Crystal & Symmetry & System & Theory & Remark & Result & experimental value \\
\hline
Li2LaPd2 & Fmmm & - & DFT-r2SCAN & - & a 5.580 Å; lattice constant b 5.560 Å; length of lattice vector c 12.64 Å; crystallographic density D$_{x}$ 6.191 g cm⁻³; average nearest-neighbor distance 2.752 Å; average distance d$_{avg}$ from Li to the 8 nearest atoms 2.726 Å & - \\
AgCu5 & P4/mmm & -0.75% uniaxial strain along [110] & DFT-HSE06 & - & lowest Γ-point phonon frequency excluding acoustic modes (imaginary reported as negative) 71.08 cm^-1 & - \\
tetragonal ordered Hf$_{0.5}$Ti$_{0.5}$Au & #99 & at p = 2.5 GPa & PET-OMat-S (machine-learned potential) & without LO-TO splitting & ω$_{max}$(Γ) 248 cm^-1 & - \\
wurtzite GaN & - & +6.75% [11$\bar{2}$0]/[1$\bar{1}$00] shear strain & DFT-r2SCAN & - & strain energy per atom 18.61 meV per atom; τ$_{shear}$ 7.759 GPa & - \\
monoclinic RbHBrI & #6 & - & DFT (LDA) & - & electron band mass 0.37 m_0 & - \\
tetragonal ordered Sn$_{0.125}$Ge$_{0.875}$ & #115 & - & GFN1-xTB (tight binding) & without LO-TO splitting & ω$_{max}$(Γ) 231 cm^-1 & Sn0.125Ge0.875 (alloy, diamond cubic, biaxially strained, Fd-3m): highest zone-centre phonon 291.1 cm⁻¹ (film, 300 K, Raman spectroscopy) \\
rhombohedral ordered CdS$_{0.4}$Se$_{0.6}$ & #166 & - & MVS & - & computed E$_{gap}$ 0.9 eV & - \\
tetragonal TiNbMoGe & #99 & - & DFT-PBEsol & without LO-TO splitting & ω$_{max}$(Γ) 272 cm^-1 & - \\
PtAl4Ge & P4/mmm & - & DFT-r2SCAN & - & resistivity ρ at 300 K 23 μΩ·cm & - \\
orthorhombic MgCd$_{5}$Te$_{6}$ & #21 & +1.5% [010]/[001] shear strain & DD-r2SCANH & - & computed E$_{g}$ (direct) 2.135 eV & - \\
AgPS & Pnma & at 4.5 GPa & HISS & - & computed E$_{g}$ (direct) 1.503 eV & - \\
tetragonal SrMg$_{5}$N$_{2}$Sb$_{2}$ & #139 & - & DFT (LDA) & - & V/N 18 Å³ per atom & - \\
tetragonal Na$_{2}$GaAlO$_{4}$ & #82 & - & M06 & - & computed E$_{gap}$ 6.1 eV & - \\
monoclinic PbZn$_{3}$Se$_{2}$Te$_{2}$ & #8 & - & DFT-r2SCAN & - & formation enthalpy -0.6 eV/atom & - \\
tetragonal LuTiSi & #129 & at the lattice parameters of LuTiGe & DFT-PBEsol & - & computed E$_{gap}$ 0.0 eV & - \\
laitakarite (Bi$_{4}$Se$_{2}$S) & - & - & r2SCAN+rVV10 & - & V/N 30 Å³ per atom & - \\
orthorhombic PtRhCuAl$_{3}$ & #25 & - & DFT-r2SCAN & - & resistivity ρ at 300 K 18 μΩ·cm & - \\
tetragonal BiSeO & #139 & uniaxial strain ε = -1% along [001] & DFT-PBEsol & - & a 3.984 Å; length of lattice vector c 15.23 Å; crystallographic density D$_{x}$ 8.354 g cm⁻³; average nearest-neighbor distance 2.353 Å; shortest center-to-vertex distance in the Se coordination polyhedron 2.350 Å; distance from Se to its farthest first-shell neighbor 2.350 Å & - \\
marcasite-type FeSe$_{2}$ & #58 & +3% biaxial strain in (010), no Poisson relaxation & MN15-L & - & computed E$_{gap}$ 1.0 eV & unstrained FeSe2 (Pnnm): band gap 0.9 eV \\
tetragonal Co$_{2}$Al$_{3}$RuCu$_{2}$ & #107 & - & DFT-r2SCAN & - & V/N 13 Å³ per atom & - \\
trigonal In$_{2}$Ga$_{2}$PAs$_{3}$ & #156 & at p = 2 GPa & DFT-r2SCAN & without LO-TO splitting & ω$_{max}$(Γ) 340 cm^-1 & - \\
rhombohedral Hf$_{2}$VMo$_{2}$ & #166 & - & DFT-PBEsol & - & V/N 17 Å³ per atom & - \\
Mg3BN3 & P4/mmm & -1.5% biaxial strain in the (001) plane & TPSS & - & V/N 11 Å³ per atom & unstrained Mg3BN3 (P63/mmc): volume 12.46 Å³/atom (diffraction) \\
tetragonal SrRhZn & #129 & - & PET-MAD-S 1.6 (machine-learned potential) & - & compression modulus 45 GPa & - \\